With PBEsol+D3(BJ), we obtain for tetragonal copper cadmium germanium selenide ((100) in-plane biaxial strain of -3%) a theoretical band-gap energy of 0.00 eV. Experiment gives unstrained Cu2CdGeSe4 (tetragonal stannite, I-42m) a band gap of 1.2 eV (single crystal, 300 K, optical absorption).
With MGGAC, we obtain for CoReS<sub>4</sub> (Cmmm) a theoretical band-gap energy of 0.00 eV.
With BEEF-vdW, we obtain for SrPdO<sub>3</sub> (P6<sub>3</sub>/mmc) an E<sub>form</sub> of -1.45 eV atom⁻¹.
With r²SCAN, we obtain for BaLa<sub>2</sub>CaS<sub>5</sub> (I4/mcm) a theoretical band-gap energy of 1.59 eV.
With MACE-MPA-0 (machine-learned potential), we obtain for LiHfIrSi (F-43m) a bulk elastic modulus of 208 GPa.
With HSE, we obtain for MgPtGa (P-6m2) (remark: doubtful: it includes the strain energy of another functional's geometry) an energy difference ΔE with respect to the I4mm phase of -21.95 meV atom⁻¹.
Calculations on VNi7 (I4/mmm) with GGA-PBEsol yield an E<sub>form</sub> of -0.13 eV atom⁻¹.
Calculations on PtNi<sub>3</sub> (I4/mmm) with EAM (force field) yield a Voigt–Reuss–Hill shear modulus of 69.66 GPa, an E<sub>Hill</sub> of 188.1 GPa, a C<sub>11</sub> of 260.0 GPa, a C<sub>12</sub> of 183.6 GPa, a C<sub>13</sub> of 183.1 GPa and a C<sub>33</sub> of 261.8 GPa.
Calculations on PtVMoS<sub>6</sub> (Cm) (at the lattice parameters of PtVMoSe<sub>6</sub>) with DFT-LDA yield an electronic density of states near the Fermi level (within about 0.2 eV) of 0.460 states/eV per atom.
With HSE, we obtain for Ba2Mg2Sb3 (C2/m) (+1% uniaxial strain along [001]) a mean atomic volume of 34.5 A^3/atom.
Calculations on Ta<sub>5</sub>Al (Cmmm) (uniaxially strained by +0.75% along [010]) with r²SCAN yield a lattice constant a of 4.518 angstrom, a lattice parameter b of 13.73 angstrom, a length of lattice vector c of 3.430 angstrom, a crystal density of 14.55 g/cm^3, an avg. NN distance r<sub>NN</sub> of 2.818 angstrom and a distance from tantalum to the closest atom in its first coordination shell of 2.798 angstrom.
With HSE, we obtain for La<sub>2</sub>Pt<sub>8</sub>NiPd (P6<sub>3</sub>/mmc) an electronic density of states near the Fermi level (within about 0.4 eV) of 0.554 states/eV per atom.
With DFT-LDA, we obtain for Sc2W2BC2 (P1) an electronic density of states near the Fermi level (within about 0.4 eV) of 0.440 states/eV per atom.
Calculations on TiV<sub>2</sub>Fe (Immm) with GGA-PBEsol yield a min. optical phonon freq. at Γ (imag. as negative) of 187.5 cm^-1.
Calculations on HfMnSe4 (C2/m) with optPBE-vdW yield an electronic density of states near the Fermi level (within about 0.2 eV) of 0.232 states/eV per atom, a spin polarization around the Fermi energy of 37.73 % and a max. atomic spin moment m<sub>s</sub> of 3.066 μB.
With r2SCAN+D3(BJ), we obtain for C8H7BrSe2 (P-1) a mean atomic volume of 12.8 A^3/atom.
Calculations on Pt<sub>5</sub>GaAs (P4/mmm) with DFT-LDA yield an electronic density of states near the Fermi level (within about 0.2 eV) of 0.167 states/eV per atom.
With GGA-PBEsol, we obtain for K₂PtCl₆ (P4/mnc, tetragonal) a theoretical band-gap energy of 1.73 eV.
With HSE, we obtain for PdAs<sub>2</sub>F<sub>12</sub> (P-1) a theoretical direct gap E<sub>g</sub>,dir of 2.848 eV.
With PBEsol+D3, we obtain for BaBiF<sub>6</sub> (R-3m) (at 8 GPa) an electronic density of states near the Fermi level (within about 0.2 eV) of 0.387 states/eV per atom.
With MS0, we obtain for CePtIn2 (Cmcm) (remark: doubtful: the average over energy may be far from the value at the Fermi level itself, and can even change the other way) an electronic density of states near the Fermi level (within about 0.2 eV) of 0.842 states/eV per atom.
Calculations on MoO<sub>3</sub> (molybdic oxide) (Cmcm) with rVV10 yield an E<sub>form</sub> of -2.07 eV atom⁻¹. In experiments on MoO3 (orthorhombic MoO3 type, Pnma), the formation enthalpy is -180.3 kcal/mol (298 K).
Calculations on ordered ZnGeSb<sub>1.5</sub>P<sub>0.5</sub> (C2) with r²SCAN yield an E<sub>form</sub> of -0.08 eV atom⁻¹.
Calculations on Cd4Hg6TeS3Se6 (Pm) with MACE-MPA-0 (machine-learned potential) yield an E<sub>form</sub> of -0.36 eV atom⁻¹.
Calculations on HgInTeI (P3m1) (+0.8% biaxial strain in the (0001) plane) with r2SCAN+D3(BJ) yield a theoretical band-gap energy of 1.00 eV.
With GGA-PBEsol, we obtain for Sr<sub>3</sub>N<sub>2</sub> (strontium nitride) (C2/m) a mean atomic volume of 20.7 A^3/atom.
Calculations on Co3Sn4 (C2/m) (spins ferromagnetic) with GGA-PBEsol yield a lattice constant a of 12.15 angstrom, a lattice parameter b of 3.989 angstrom, a length of lattice vector c of 5.157 angstrom, a crystal density of 8.992 g/cm^3, an avg. NN distance r<sub>NN</sub> of 2.535 angstrom and a β (conventional cell) of 105.7 °.
With r²SCAN, we obtain for Mg5Co6Al (Immm) an electronic density of states near the Fermi level (within about 0.4 eV) of 0.547 states/eV per atom, a spin polarization around the Fermi energy of -38.04 %, a Voigt–Reuss–Hill shear modulus of 46.23 GPa, an E<sub>Hill</sub> of 116.8 GPa, a max. atomic spin moment m<sub>s</sub> of 1.638 μB and a Poisson's ratio from the Hill-averaged bulk and shear moduli of 0.263.
Calculations on Pt<sub>7</sub>Ni<sub>5</sub> (Pmm2) ((010) biaxial strain, ε<sub>∥</sub> = +2%, ε<sub>⊥</sub> = 0) with HSE yield a total magnetic moment per atom of 0.62 μ_B/atom.
With r²SCAN, we obtain for Pd<sub>5</sub>Ag<sub>2</sub>As (I4/mmm) ((110) in-plane biaxial strain of -0.75%) a mean atomic volume of 15.6 A^3/atom.
With GGA-PBEsol, we obtain for Hf<sub>5</sub>Bi<sub>4</sub> (I4/m) ((001) in-plane biaxial strain of +1.6%) a mean atomic volume of 25.5 A^3/atom.
Calculations on SbPOCl<sub>8</sub> (Pnma) with HSE06+D3(BJ) yield a min. optical phonon freq. at Γ (imag. as negative) of 11.61 cm^-1.